DFT results

v2-sregTM gives ScRh3B (space group Pm-3m) a density of states within about 0.2 eV of the Fermi level of 0.642 states/eV per atom.
DFT (r2SCAN) predicts that SrSnHf2O6 (space group P4/mmm) has a formation energy of -3.2 eV/atom.
hybrid DFT (HSE06) predicts that Os4O5 (space group Cmcm) has a formation energy of 0.1 eV/atom.
WC predicts that TiW2Ga3 (space group Cmmm) has a density of states within about 0.2 eV of the Fermi level of 0.568 states/eV per atom.
rev-vdW-DF2 predicts that CO2 (carbon dioxide) (space group P42/mnm) (at 8 GPa) has an onset of strong absorption (10 per μm) of 7.230 eV, a reflectance at 589 nm of 7.773 %, a refractive index at 589 nm of 1.773, an extinction coefficient at 589 nm of 0.000, a refractive index at 193 nm of 2.243 and an extinction coefficient at 193 nm of 0.000. Measurements on CO2 (cubic) at ambient pressure find a refractive index of 1.4 (at 589 nm, solid CO2).
SevenNet-0+D3(BJ) (machine-learned potential) predicts that CClN (space group R3m) (remark: without LO-TO splitting) has a highest zone-center phonon of 2276 cm-1. Experiment gives CClN (Pmmn) a highest zone-centre phonon of 2210 cm⁻¹ (polycrystal, 78 K, Raman).
r2SCAN+SOC gives Pd4Co5 (space group I4/mmm) (spins ferromagnetic) a density of states within about 0.2 eV of the Fermi level of 0.773 states/eV per atom, a largest spin moment on one atom of 2.064 μB and a largest orbital moment on one atom, in size of 0.079 μB.
GW (G0W0@PBE) predicts that scheelite calcium tungstate (+3% uniaxial deformation along [001], cell otherwise fixed) has a calculated smallest direct gap of 6.125 eV.
MACE-MPA-0 (machine-learned potential) predicts that Zr2Ni4GaSb (space group P-3m1) (remark: without LO-TO splitting) has a highest zone-center phonon of 228 cm-1.
DFT-PBEsol gives RbCdCO3F (space group P-6m2) a volume of 15 Å³/atom. As measured, RbCdCO3F (P-6c2) has a volume of 15.23 Å³/atom (293 K, diffraction).
hybrid DFT (HSE06) gives wurtzite indium antimonide (space group P63mc) a calculated band gap of 0.3 eV. Experiment gives InSb (F-43m) a band gap of 0.17 eV (298 K, direct).
DFT (LDA) predicts that BaPtO3 (barium platinate) (space group Cmcm) has an electron effective mass of 2.22 m_e.
DFT (r2SCAN) gives TiCo2Al5 (space group P2/m) a volume of 14 Å³/atom.
DFT (r2SCAN) gives Ga3N2As (space group R3) a calculated band gap of 0.0 eV.
DFT (r2SCAN) predicts that NbAg5 (space group P4/mmm) (on the lattice of ZrAg5) has a density of states within about 0.2 eV of the Fermi level of 0.512 states/eV per atom.
hybrid DFT (HSE06) predicts that Co3NiAl2 (space group Cm) (+1.6% biaxial strain in (100), no Poisson relaxation) has a density of states within about 0.2 eV of the Fermi level of 0.248 states/eV per atom, a spin polarisation near the Fermi level of -12.58 % and a largest spin moment on one atom of 1.823 μB.